CdHg3S3Te (space group P3m1) was studied in GGA-PBEsol, where its volume equals 27.5 Å³/atom.

Within GGA-PBE, an isolated sheet of Sc2SeTe2 (uniaxial strain of +3% in the sheet plane, transverse to the shortest primitive vector) (remark: doubtful) is found to have a mean electron effective mass of 0.57 m_e.

Within PBE+U, CsPrV2O7 (space group Pmc21) is found to have a formation energy of -2.72 eV/atom.

Experimentally, KCrF3 (C2/m) has an ordered moment of 3.34 μB (for Cr, at 10 K, by neutron diffraction, on a polycrystal). cubic perovskite KCrF3 (at 2 GPa) was studied in DFT-LDA, where its density of states within about 0.2 eV of the Fermi level equals 0.179 states/eV per atom, its spin polarisation near the Fermi level equals 100 % and its largest spin moment on one atom equals 3.716 μB.